LDA predicts that FOTb in P4/nmm, No. 129 has a DOS within ~0.2 eV of E_F of 3.489 states/eV per atom, a spin polarization around the Fermi energy of -99.99 % and a largest atomic spin magnetic moment of 5.898 Bohr magnetons.

r2SCAN predicts that BNi2 in I4/mcm, No. 140 (uniaxially strained by +1.2% along [001]) has a DOS within ~0.2 eV of E_F of 0.568 states/eV per atom, a strain energy per atom of 1.101 meV per atom and a uniaxial normal stress (compression negative) of 3.515 GPa.

HSE06 predicts that Ca3S4Sr in P4/mmm, No. 123 (uniaxially strained by -1.5% along [110]) has a computed minimum direct energy gap of 3.387 eV, a strain energy per atom of 2.170 meV per atom and a uniaxial normal stress (compression negative) of -1.960 GPa.

PBEsol predicts that Sr2LaTaO6 in C2/m has a harmonic average of the effective mass of holes over crystal directions of 3.240 m₀, a G_VRH of 47.93 GPa, a Young's modulus (Voigt–Reuss–Hill average) of 128.4 GPa, a Poisson's ratio from the Hill-averaged bulk and shear moduli of 0.339 and a polycrystalline P-wave velocity of 5.474 km/s.

PBEsol gives BrH4IRb6 in C2/m, No. 12 (lattice parameters set to Cs6H4IBr values) a lowest optical phonon frequency at Γ (imaginary shown as negative) of 25.67 cm⁻¹, a mean high-frequency relative permittivity of 2.752 and a direction-averaged n(0) of 1.659.

PBEsol predicts that AlGaInPTe3 in Cm, No. 8 has a polycrystalline shear wave velocity of 2.082 km/s and an elastic Debye temperature θ_D of 225.1 K.

r2SCAN-L predicts that F6NiSn in R-3, No. 148 (uniaxially strained by -2% along [0001]) has a largest atomic spin magnetic moment of 1.741 Bohr magnetons, a strain energy per atom of -0.013 meV per atom and a uniaxial normal stress (compression negative) of -1.203 GPa.

MACE-MPA-0 (machine-learned potential) predicts that Al3Au4Ga in P4/mmm, No. 123 (remark: without LO-TO splitting) has a top zone-centre optical mode of 230 cm⁻¹.

MACE-MPA-0 (machine-learned potential) gives GeNi2Pd in P4/mmm, No. 123 (remark: without LO-TO splitting) a top zone-centre optical mode of 234 cm⁻¹.

r2SCAN gives Ba2Zn2SiGe in P-6m2 (remark: without LO-TO splitting) a top zone-centre optical mode of 249 cm⁻¹.

PET-MAD-S 1.6 (machine-learned potential) gives AlCu4Zr in F-43m, No. 216 an average volume per atom of 13.8 Å³/atom.

PET-OMat-S (machine-learned potential) predicts that Cd4MgSSe4 in Imm2, No. 44 has a G_VRH of 16.18 GPa, a Young's modulus (Voigt–Reuss–Hill average) of 43.46 GPa, a Poisson's ratio from the Hill-averaged bulk and shear moduli of 0.343, a polycrystalline P-wave velocity of 3.756 km/s, a polycrystalline shear wave velocity of 1.837 km/s and an elastic Debye temperature θ_D of 201.2 K.

MACE-MPA-0 (machine-learned potential) predicts that BiKLiRb in P21/m, No. 11 has a polycrystalline shear wave velocity of 1.353 km/s and an elastic Debye temperature θ_D of 132.3 K.

r2SCAN predicts that Zr3Se3S2Te in P1 has a harmonic average of the effective mass of holes over crystal directions of 0.344 m₀.

PET-OMat-S (machine-learned potential) gives RuTi2Zn in P4/mmm, No. 123 an average volume per atom of 15.1 Å³/atom.

PBEsol predicts that GaMgRu in Cmcm, No. 63 has a computed energy gap of 0.00 eV.

r2SCAN+D3(BJ) gives Cd2Rb2S4Sr in C2/m, No. 12 (under biaxial strain of -2% in the (001) plane) a strain energy per atom of 5.093 meV per atom and a mean in-plane normal stress in the tension-positive convention of -1.489 GPa.

PBEsol predicts that Al4InN5 in Imm2, No. 44 (under biaxial strain of -3% in the (001) plane, other dimensions fixed) has a computed energy gap of 2.37 eV. When Al0.8In0.2N (alloy, P63mc) is measured, the band gap is 4.24 eV (film, along c, 300 K, spectroscopic ellipsometry).

PET-OMAD-S (machine-learned potential) predicts that Ge2Ru2SrY in P4mm, No. 99 has an elastic stiffness constant C44 of 32.65 GPa, a Poisson's ratio from the Hill-averaged bulk and shear moduli of 0.232, a polycrystalline P-wave velocity of 4.124 km/s, a polycrystalline shear wave velocity of 2.437 km/s and an elastic Debye temperature θ_D of 291.4 K.

PET-OMat-S (machine-learned potential) gives Al4AsP3 in Amm2, No. 38 a G_VRH of 44.90 GPa, a Young's modulus (Voigt–Reuss–Hill average) of 113.2 GPa, a Poisson's ratio from the Hill-averaged bulk and shear moduli of 0.261, an estimated Vickers hardness (empirical correlation) of 6.780 GPa, a polycrystalline P-wave velocity of 7.219 km/s and a polycrystalline shear wave velocity of 4.107 km/s.

LDA predicts that AgCaISe in R-3m, No. 166 has an average volume per atom of 26.9 Å³/atom.

PET-OMat-S (machine-learned potential) predicts that AsGeLaRu2 in I4mm, No. 107 has an elastic stiffness constant C44 of 65.80 GPa, a Poisson's ratio from the Hill-averaged bulk and shear moduli of 0.259, a polycrystalline P-wave velocity of 4.876 km/s, a polycrystalline shear wave velocity of 2.781 km/s and an elastic Debye temperature θ_D of 345.0 K.

PET-OMat-S (machine-learned potential) gives HgIn2LaSi in I4mm, No. 107 a bulk modulus K of 50 GPa.

r2SCAN gives Ba2Au3Ga in Pmm2 an average volume per atom of 28.2 Å³/atom.